First-principles data

When trigonal Hf1 S2 Se2 Zr1 in #156 is calculated with GGA-PBEsol, the computed widest gap near the Fermi level is 0.521 eV and the computed gap between filled and empty levels is 0.521 eV. We ran r²SCAN on the tetragonal As1 Ca2 P1 Sn2(1 1 0) surface in #99 (8.9 Å thick film) and found that its density of states within about 0.2 eV of the Fermi level is 0.177 states/eV per atom. We ran GGA-PBEsol on a Ta atom occupying an Y lattice site (site 2 of 2) in h-yttrium indium oxide (1 in every 6 substituted) and found that its lattice constant a is 6.214 Å, its lattice constant c is 12.36 Å, its mean distance from the doped site to its 7 nearest neighbours is 2.121 Å and its change in volume per atom is -0.680 %. When the (100) surface of LiLaSn2 in Cmcm (11.3 Å film) is calculated with GGA-PBEsol, the density of states within about 0.2 eV of the Fermi level is 0.444 states/eV per atom. We ran GGA-PBEsol on Si substituting for Ge in Zr3PdAl3Ge2 in P31m (1 in 6) and found that its substitution energy is -0.23 eV. We ran PBEsol0 on monoclinic Al1 C1 Ga6 N6 in #5 (middle dopant–dopant configuration) (remark: doubtful: the run may have ended in a false, metastable or unconverged electronic or spin state) and found that its computed widest gap near the Fermi level is 2.557 eV, its net spin moment of the cell is 0.222 μB and its largest spin moment on one atom is 0.134 μB. When the monoclinic As5 P1 Sc6(0 1 0) surface in #12 (11.4 Å thick film) is calculated with LDA (remark: doubtful: it includes the strain energy of another functional's geometry), the surface energy is 1.60 J/m². We ran HISS+SOC on the monoclinic Ag1 Cd1 Ga1 Te3(0 1 0) surface in #8 (6.7 Å thick film) (remark: doubtful: it includes the strain energy of another functional's geometry) and found that its surface energy is 0.27 J/m². We ran r²SCAN on tetragonal Cr1 Ga6 Ti1 in #123 and found that its net magnetic moment is 0.29 μB per atom. When the monoclinic Ge2 Si1(0 0 1) surface in #4 (slab thickness 11.7 Å, H-passivated) is calculated with GGA-PBEsol, the ionization potential is 4.93 eV. When an ultrathin sheet of trigonal C1 F2 Ti2 in #164 (number of layers: 2) is calculated with mBEEF, the density of states within about 0.2 eV of the Fermi level is 0.357 states/eV per atom. We ran HSE on a neutral Sb vacancy (next to 4 In) in monoclinic As3 Ga1 In5 Sb3 in #8 (36-atom simulation cell, with respect to the elemental phases) (remark: doubtful: it includes the strain energy of another functional's geometry) and found that its formation energy is 2.50 eV. When a Pt atom occupying a Ni lattice site (site 2 of 4) in monoclinic Ni7 P4 Sc3 in #12 (1 in every 14 substituted) is calculated with optB88-vdW (remark: doubtful: it includes the strain energy of another functional's geometry), the substitution energy is 0.20 eV. We ran GGA-PBEsol on the tetragonal Mo5 Nb4 W1(1 1 0) surface in #123 (4.5 Å thick film) and found that its surface energy is 2.95 J/m². When monoclinic Al8 Ca1 Fe4 in #12 is calculated with r²SCAN, the density of states within about 0.4 eV of the Fermi level is 0.446 states/eV per atom, the spin polarisation near the Fermi level is -35.71 % and the largest spin moment on one atom is 1.993 μB. In experiments on Al8 Ca1 Fe4 (I4/mmm), the ordered moment is 0.714 μB (for Fe, 4 K, neutron powder diffraction). When Ni substituting for Ge in Mn2Ge in P63/mmc (1 in 12) is calculated with GGA-PBEsol, the density of states within about 0.4 eV of the Fermi level is 1.026 states/eV per atom, the spin polarisation near the Fermi level is -4.47 %, the net spin moment of the cell is 46.48 μB and the largest spin moment on one atom is 2.128 μB. When the (110) surface of ZnSnBi2 in I-42d (4.6 Å film) is calculated with r2SCAN+SOC, the electron affinity is 4.11 eV. We ran PBEsol+DMFT on the (110) surface of TaNbW2 in Fm-3m (4.5 Å film) and found that its computed band gap is 0.00 eV. When a (100)-oriented slab of Au1 Ir1 Ti1 (~13 Å thick, indexed on the ordered crystal's axes, outermost Au replaced by Pt) is calculated with LDA, the work function is 4.75 eV. When the orthorhombic Cs1 H2 O2 P1(0 1 0) surface in #62 (9.9 Å thick film) is calculated with v2-sregTM, the ionization potential is 5.55 eV. We ran r²SCAN on the hexagonal O1 Sc3(11-20) surface in #182 (11.1 Å thick film) and found that its surface energy is 1.55 J/m². We ran GGA-PBEsol on the rhombohedral Ga2 In2 S1 Te3(11-20) surface in #160 (4.1 Å thick film) and found that its electron affinity is 4.58 eV. We ran LDA on a (100)-oriented slab of Bi1 Hf1 Mg1 (approximately 11 Å in thickness, {110}-oriented in the parent tetragonal frame, cadmium in place of the outermost magnesium) and found that its work function is 4.07 eV. We ran HSE on a neutral C vacancy in tetragonal B1 C4 K1 N4 in #88 (40-atom simulation cell, with respect to the elemental phases) (remark: doubtful: it includes the strain energy of another functional's geometry) and found that its formation energy is 2.46 eV. We ran HISS on the orthorhombic As2 In5 Sb3(1 0 0) surface in #44 (9.0 Å thick film) and found that its computed band gap is 1.58 eV. When bulk InAs0.4Sb0.6 (alloy, F-43m) is measured, the optical gap is 0.1 eV (298 K, approximate composition of gap minimum; may be raised by Moss-Burstein shift, optical absorption). When the monoclinic Ca3 N6 Y1 Zr2(0 1 0) surface in #12 (5.0 Å thick film) is calculated with GGA-PBEsol, the surface energy is 2.42 J/m². We ran GGA-PBEsol on a Pd atom occupying a Ti lattice site in A15 Ti<sub>3</sub>Au (1 in every 24 substituted) and found that its density of states within about 0.4 eV of the Fermi level is 1.035 states/eV per atom. We ran r²SCAN on a (0 0 1) slab of orthorhombic HfB (hafnium monoboride) in #63 (9.6 Å thick film) and found that its density of states within about 0.2 eV of the Fermi level is 0.634 states/eV per atom. We ran N12 on a neutral Cs vacancy in hexagonal CsMnBr<sub>3</sub> (cesium manganese bromide) in #194 (simulation box of 30 atoms) (remark: not the ground state) and found that its net spin moment of the cell is 29 μB and its largest spin moment on one atom is 4.229 μB. When a (0 0 1) slab of orthorhombic In<sub>2</sub>Se (indium(I) selenide) in #63 (6.0 Å thick film) is calculated with r²SCAN, the surface energy is 0.28 J/m². When cubic Mg1 Pd1 Rh1 Zn1 in #216 is calculated with r2SCAN+SOC, the computed band gap is 0.00 eV. When Bi substituting for Se (site 2 of 2) in RbSe in P31m (1 in 18) is calculated with PBEsol+SOC, the net spin moment of the cell is 1.022 μB, the largest spin moment on one atom is 0.283 μB and the largest orbital moment on one atom, in size is 0.265 μB.